Simulation summary

α-CuInSe₂
functional: PBEsol
heat of formation: -0.41 eV per atom
observed: formation enthalpy = -200 kJ/mol

(010)-oriented Cd₂MgTe₅Zn₂ surface [Imm2], 8.9 Å film
functional: PBE+D3
calculated E_gap: 1.96 eV

(111)-oriented Ga₃Li surface [Pm3̄m], 9.3 Å film
functional: PBEsol
avg. NN distance r_NN: 2.790 Å
film thickness (nucleus to nucleus): 7.370 Å
shortest interatomic distance: 2.780 Å

(101)-oriented face-centered tetragonal In surface, 16.6 Å film
functional: PBEsol
remark: doubtful: it includes the strain energy of another functional's geometry
γ_surf: 0.44 J/m2
observed: In (I4/mmm): mean surface energy = 0.674 J/m² (high temperature, near melting point)

S₄SeZn₅ [R3m]
functional: PET-MAD-S 1.6 (machine-learned potential)
frequency of the lowest Γ-point optical mode (negative values denote imaginary frequencies): 44.63 cm^-1

SrSi2 [P4132], (001) surface, 9.8 Å film
functional: PET-OMAD-S (machine-learned potential)
γ_surf: 0.81 J/m2

(101̄0)-oriented β-BiKS₂ surface, 4.8 Å film
functional: PBE
calculated lowest direct bandgap: 0.522 eV
observed: bulk BiKS2 (alloy, Fm-3m): band gap = 1.23 eV (diffuse reflectance)

(010)-oriented Cu₂InO₄Sc surface [C2/m], 8.1 Å film
functional: PBEsol+U
electron affinity χ: 3.56 eV

BiO₈V₂Y [I4̄m2]
functional: PBEsol
mean atomic volume: 13.7 Å³/atom

(110)-oriented CGeSi₄ surface [P1̄], 9.2 Å film
functional: WC
remark: doubtful: it includes the strain energy of another functional's geometry
γ_surf: 1.88 J/m2

(101̄0)-oriented Pb₄S₃Se surface [R3̄m], 6.2 Å film
functional: LDA
ionisation energy: 4.95 eV

CuPt-ordered AsGa₂Sb [R3m]
functional: PBEsol
remark: doubtful
near-Fermi-level density of states (DOS, window half-width ≈ 0.4 eV): 0.041 states/eV per atom

GeO₈Sn₃ [Cmmm], neutral Sn vacancy (site 1 of 2), 24-atom cell
functional: r2SCAN
cell spin magnetic moment: 4 Bohr magnetons
largest atomic spin magnetic moment: 0.610 Bohr magnetons

InGa2Bi3 [P3m1], neutral In vacancy, 24-atom cell, from the pure elements
functional: SevenNet-l3i5 (machine-learned potential)
defect formation enthalpy ΔH_f: 0.73 eV

BiSbSe2Te [C2/m], sheet, 2 layers
functional: PBE+D3(BJ)
electron affinity χ: 4.75 eV

Ba2LaCu2TaO8 [P4/mmm], F substituting for O (2-fold site), 1 in 16
functional: PBE
near-Fermi-level density of states (DOS, window half-width ≈ 0.4 eV): 0.092 states/eV per atom